SevenNet-0 (machine-learned potential) run on LaOH [F-43m] finished: volume per atom = 15 Å³ per atom
LDA run on KSrMg4 [F-43m] finished: volume per atom = 30 Å³ per atom
r2SCAN run on Sr3Zn2O5 [Immm] finished: volume per atom = 14 Å³ per atom
PET-OMAD-S (machine-learned potential) run on CoAl2 [Fm-3m] finished: volume per atom = 15 Å³ per atom
SOGGA11 run on triiron tetraselenide [Fd-3m], at 5 gigapascals (remark: doubtful) finished: volume per atom = 17 Å³ per atom [lab value: Fe3Se4 (C2/m) at ambient pressure: volume 17.70 Å³/atom (diffraction)]
r2SCAN run on FeBe3 [P4/mmm], -1.6% axial strain in the [110] direction (remark: not the ground state) finished: volume per atom = 8 Å³ per atom
WC run on LaScAs [P4/nmm] finished: volume per atom = 24 Å³ per atom
PBEsol run on GeSiC2 [P-4m2], at 4 gigapascals finished: volume per atom = 11 Å³ per atom
LDA run on VNIBr3 [P-1] finished: volume per atom = 27 Å³ per atom
r2SCAN run on AuSnSb [F-43m] finished: volume per atom = 26 Å³ per atom
MS0 run on RuPdP [F-43m] finished: volume per atom = 14 Å³ per atom
HSE06 run on Co3PtN [Pm-3m] finished: volume per atom = 11 Å³ per atom
HSEsol run on L12 Pt3Ag [Pm-3m] finished: volume per atom = 15 Å³ per atom [lab value: volume 14.83 Å³/atom (diffraction)]
r2SCAN run on Pt5Au [P2/m] finished: volume per atom = 16 Å³ per atom
r2SCAN run on h-MgO [P63/mmc], at 2 GPa finished: volume per atom = 11 Å³ per atom [lab value: MgO (Fm-3m) at ambient pressure: volume 9.33 Å³/atom (diffraction)]
PBEsol run on SiGe5 [P63mc] finished: volume per atom = 22 Å³ per atom
BEEF-vdW run on NbInSn [Cmcm] finished: volume per atom = 21 Å³ per atom
SevenNet-0 (machine-learned potential) run on Ni3Sb [Pm-3m] finished: volume per atom = 13 Å³ per atom [lab value: Ni3Sb (Pmmn): volume 13.02 Å³/atom (diffraction)]
r2SCAN run on In2AlBP4 [I-42m] finished: volume per atom = 20 Å³ per atom
SevenNet-0 (machine-learned potential) run on LuInNb2O8 [Cm] finished: volume per atom = 15 Å³ per atom
PBEsol run on Li2HfIn3 [P4/mmm] finished: volume per atom = 19 Å³ per atom
SevenNet-l3i5 (machine-learned potential) run on LaRhIn2 [Cmcm] finished: volume per atom = 24 Å³ per atom [lab value: volume 22.85 Å³/atom (diffraction)]
HSE06 run on Ca2OPo [P4/nmm] finished: volume per atom = 24 Å³ per atom
PBEsol run on PdSnSe2 [R-3m] finished: volume per atom = 21 Å³ per atom